Computed values

The (0001) surface plane of CrRu3 intermetallic in P63/mmc (10.6-Å-thick slab) was studied in r2SCAN meta-GGA (remark: doubtful: the cells may be in different spin or electronic states, so their differences needn't come from the stated change), where its electron work function equals 4.68 eV. Within DD-r2SCANH, an As-for-O substitution (As_{O}) (site 2 of 3) in Ca3TeO6 in P21/c (1 of 24 replaced) is found to have a calculated energy gap between occupied and unoccupied states of 2.951 eV, a net μ_spin per cell of 1 μB and a largest local spin magnetic moment μ_spin of 0.443 μB. Within r2SCAN meta-GGA, the (10-10) surface plane of La2PdAl6 intermetallic in P-3m1 (5.2-Å-thick slab) is found to have a surface energy σ of 0.95 J/m². Within DFT (PBEsol), Ti4C3O in Pm-3m is found to have a density of states N(E) averaged over approximately EF ± 0.4 eV of 0.325 states/eV per atom, a Hill-averaged shear modulus GH of 198.9 GPa, a Young's modulus (Voigt–Reuss–Hill average) of 477.9 GPa, a mixing energy relative to TiC and TiO in the Fm-3m structure of -106.5 meV atom⁻¹, a Poisson's ratio (Voigt–Reuss–Hill average) of 0.201 and a polycrystalline longitudinal elastic wave velocity vl of 10.13 km s⁻¹. BiLaO2IBr in Imm2 was studied in r2SCAN+rVV10, where its photon energy at which the absorption coefficient reaches 10 μm⁻¹ equals 3.593 eV, its reflectivity at 589 nm equals 18.22 %, its n(589 nm) equals 2.490, its extinction coefficient k at 589 nm equals 0.000, its n(193 nm) equals 1.767 and its extinction coefficient k at 193 nm equals 1.648. An In-for-Sn substitution (In_{Sn}) (site 1 of 3) in Sn3Pb4S5Se2 in Cm (1 of 9 replaced) was studied in HSE06 hybrid DFT (remark: doubtful: it includes the strain energy of another functional's geometry), where its substitution energy E_sub equals 0.03 eV. The (11-20) surface plane of cadmium mercury zinc telluride CdHg3ZnTe5 in R3m (9.1-Å-thick slab) was studied in HSE06 hybrid DFT, where its calculated band gap equals 1.63 eV. Within r2SCAN meta-GGA, the (11-20) surface plane of copper zinc telluride CuZnTe2 in P3m1 (8.3-Å-thick slab) is found to have a surface energy σ of 0.36 J/m². A neutral vacant P site (Va_{P}) (site 2 of 2) in Mn2MgP2O8F2 in P1 (30 atoms/cell) was studied in HSE06 hybrid DFT (remark: doubtful), where its calculated widest gap in the density of states around EF equals 2.080 eV, its calculated energy gap between occupied and unoccupied states equals 2.080 eV, its net μ_spin per cell equals 13 μB and its largest local spin magnetic moment μ_spin equals 3.513 μB. Within PBEsol+DMFT, the cesium copper chromium telluride Cs2Cu2CrTe4 in C2/m is found to have a long-time d-shell moment in the paramagnet (maximum over sites) of 3.524 μB and a largest instantaneous d-electron local moment of 3.715 μB. Within DFT (PBEsol), a neutral vacant In site (Va_{In}) (next to 1 As and 3 P) in Ga5In2P2As5 in Cm (42-atom cell, μi = μi(pure element)) is found to have a formation energy of 3.74 eV. Within HSE12, Fe2Pt3Ni4 intermetallic in C2/m (remark: doubtful: the cell isn't fully relaxed) is found to have a density of states N(E) averaged over approximately EF ± 0.4 eV of 0.287 states/eV per atom, a near-EF spin polarization of -24.74 % and a largest local spin magnetic moment μ_spin of 3.580 μB. the scandium arsenide Sc5As3 in P63/mcm was studied in AM05, where its density of states N(E) averaged over approximately EF ± 0.4 eV equals 0.757 states/eV per atom. Within DFT (PBEsol), a (010)-cut slab of Zr2ZnAl intermetallic (ca. 8 Å thick, in the ordered crystal's own setting, outermost Al sites occupied by Ga) is found to have an electron work function of 3.40 eV. Within DFT (PBEsol), the (1 0 0) surface plane of V3Ga2 intermetallic in P4/mbm (9.8-Å-thick slab) is found to have a density of states N(E) averaged over approximately EF ± 0.2 eV of 0.933 states/eV per atom. A Pb-for-Ga substitution (Pb_{Ga}) in Co7Ga intermetallic in Fm-3m (1 of 4 replaced) was studied in r2SCAN meta-GGA, where its substitution energy E_sub equals 2.72 eV. CuAsF5 in C2/c was studied in LDA+U, where its net μ_spin per cell equals 3.999 μB and its largest local spin magnetic moment μ_spin equals 0.767 μB. The (110) surface of MgHfZrAg in P4mm (8.9 Å film) was studied in HSE06 hybrid DFT, where its density of states N(E) averaged over approximately EF ± 0.2 eV equals 0.671 states/eV per atom. A neutral vacant C site (Va_{C}) (next to 4 Si) in SiC in Amm2 (in the carbon-rich limit, using a cell of 48 atoms) was studied in r2SCAN meta-GGA, where its formation energy equals 2.15 eV. Within rVV10, a freestanding sheet of Sb2SSe2 in R3m (1L nanosheet) is found to have a calculated band gap of 0.65 eV. In the lab, Sb2SSe2 (alloy, Pnma) shows a band gap of 1.25 eV (nanostructure, optical absorption). Within r2SCAN+rVV10, Nb4VMn5 intermetallic in P4/mmm (remark: doubtful: it includes the strain energy of another functional's geometry) is found to have an E_form of -0.04 eV per atom. In substituting for Al (14-fold site) in ScTiNi4Al2 in P4/mmm (1 in 8) was studied in r2SCAN meta-GGA, where its substitution energy E_sub equals 0.63 eV. A Te-for-Ga substitution (Te_{Ga}) (site 1 of 2) in monoclinic Ga2S3 in Cc (1 of 24 replaced) was studied in HSE06 hybrid DFT, where its substitution energy E_sub equals 3.77 eV. A (11-20)-cut slab of MgScIr2Ga2 intermetallic (approx. thickness 9 Å, In instead of the outermost Ga) was studied in DFT (PBEsol), where its electron work function equals 4.24 eV. An As-for-Si substitution (As_{Si}) in orthorhombic BeSiN2 in Pna21 (1 of 8 replaced) was studied in DFT (PBEsol), where its net μ_spin per cell equals 1 μB and its largest local spin magnetic moment μ_spin equals 0.197 μB. Within r2SCAN+D3(BJ), the mercury vanadium oxide HgVO3 in P-1 (remark: doubtful) is found to have a hole effective mass (harmonic mean over directions) of 0.963 m0. The (1 0 0) surface plane of cobalt chromium arsenide CoCrAs2 in Pmn21 (10.4-Å-thick slab) was studied in DFT (PBEsol), where its mean nearest-neighbor separation equals 2.319 Å, its vertical distance between the film's topmost and bottommost nuclei equals 8.725 Å and its min. internuclear distance equals 2.209 Å. Within HSE06 hybrid DFT, a (110)-cut slab of ordered MgZr0.5Ti0.5 (around 8 Å in thickness) is found to have a calculated band gap of 0.00 eV. ordered In0.625Al0.375As in Cm was studied in r2SCAN+D3(BJ), where its calculated widest gap in the density of states around EF equals 0.836 eV and its calculated energy gap between occupied and unoccupied states equals 0.836 eV. Within OFR2, Pt substituting for Ni (next to 6 Al and 7 Ni) in Ni5Al3 in Cmmm (1 in 20) (remark: doubtful: it includes the strain energy of another functional's geometry) is found to have a substitution energy E_sub of -0.56 eV. Within DFT (PBEsol), the (1 1 0) surface plane of tin telluride Sn5Te6 in C2/m (12.4-Å-thick slab) is found to have a calculated band gap of 0.00 eV. Within r2SCAN meta-GGA, a Pb-for-In substitution (Pb_{In}) (next to 2 P and 2 Sb) in ordered InP0.75Sb0.25 in Pmm2 (1 of 16 replaced) is found to have a substitution energy E_sub of 1.35 eV.